DFT results

* (20-21) hexagonal Ni₄SiO₇ surface [P6₃, no. 173]: r2SCAN+U (remark: may be polar) surface energy 1.44 J/m²
* ScZr2Ir2AgSnSb2 [Imm2]: HSEsol computed least direct gap 1.38 eV, computed band gap with spin-orbit coupling 1.06 eV, density 9.55 g/cm³, energy above competing phases 61 meV/atom
* tetragonal Pd₂Cu₅Be₅ [P4/nmm, no. 129]: r2SCAN meta-GGA density 7.60 g/cm³, energy above competing phases 21 meV/atom, cohesive energy 4.12 eV/atom, states at Fermi level 0.30 per eV per atom
* monoclinic AlHf₃S₆ [C2/m, no. 12]: r2SCAN+rVV10 formation energy -1.56 eV per atom
* rhombohedral ScRh₄Zn₃ [R-3m, no. 166]: r2SCAN meta-GGA formation energy -0.64 eV per atom
* tetragonal NiMn₄O₅ [I4/m, no. 87]: r2SCAN+U computed least direct gap 2.40 eV
* rutile germania, temperature: 300, grain: 20: Boltzmann equation in PET-MAD, on a structure that the potential relaxed and DFT didn't share of the lattice thermal conductivity that is tunnelling between modes at 300 K by the Boltzmann equation in a learned potential 0.68 %, share of the heat-carrying phonons' scattering that is by four-phonon collisions at 300 K by the Boltzmann equation in a learned potential 2.6 %, free path beyond which half of the heat is carried at 300 K by the Boltzmann equation in a learned potential 54.1 nm, lattice thermal conductivity along a at 300 K by the Boltzmann equation in a learned potential 37.44 W/(m K), lattice thermal conductivity along b at 300 K by the Boltzmann equation in a learned potential 37.44 W/(m K), lattice thermal conductivity along c at 300 K by the Boltzmann equation in a learned potential 58.71 W/(m K) [experimental value: GeO2 (P42/mnm): thermal conductivity = 52.9 W/(m K) (film, 1100 nm, along c, 300 K, time-domain thermoreflectance)]
* tetragonal Mg₂CdZn₂S₅ [I-4m2, no. 119]: HSE06 hybrid DFT net magnetic moment 0.00 μB per atom
* rhombohedral LuInS₂ [R-3m, no. 166]: r2SCAN+rVV10 density 6.09 g/cm³, energy above competing phases 51 meV/atom, cohesive energy 4.93 eV/atom
* cubic AcGaO₃ [Pm-3m, no. 221]: HSE06 hybrid DFT computed band gap 4.91 eV
* rhombohedral HfNb₃O₆ [R-3, no. 148], temperature: 300, grain: 50: Boltzmann equation in PET-MAD, on a structure that the potential relaxed and DFT didn't share of the lattice thermal conductivity that is tunnelling between modes at 300 K by the Boltzmann equation in a learned potential 2.48 %, share of the heat-carrying phonons' scattering that is by four-phonon collisions at 300 K by the Boltzmann equation in a learned potential 3.3 %, free path beyond which half of the heat is carried at 300 K by the Boltzmann equation in a learned potential 90.4 nm, lattice thermal conductivity along a at 300 K by the Boltzmann equation in a learned potential 7.30 W/(m K), lattice thermal conductivity along b at 300 K by the Boltzmann equation in a learned potential 7.30 W/(m K), lattice thermal conductivity along c at 300 K by the Boltzmann equation in a learned potential 9.58 W/(m K)
* (110) cubic SrNiH₃ surface [Pm-3m, no. 221], ISPIN = 1: r2SCAN meta-GGA surface energy 0.68 J/m²
* hexagonal RbNb₆S₈ [P-6, no. 174]: r2SCAN meta-GGA volume 18.6 Å³ per atom
* tetragonal LiSiBS₄ [I-4, no. 82]: r2SCAN meta-GGA reflectance at 58.4 nm by TDDFT 14.1 %, reflectance at 30.4 nm by TDDFT 0.28 %, depth of absorption at 58.4 nm by TDDFT 15.7 nm, depth of absorption at 30.4 nm by TDDFT 236.1 nm, depth of absorption at 30.4 nm over that at 58.4 nm 15.0
* (103) tetragonal BaCu₄Al₄ surface [I4/mmm, no. 139]: r2SCAN meta-GGA work function 3.71 eV
* CaMnO3 [R-3], (0001) surface: r2SCAN+U ionization potential 4.22 eV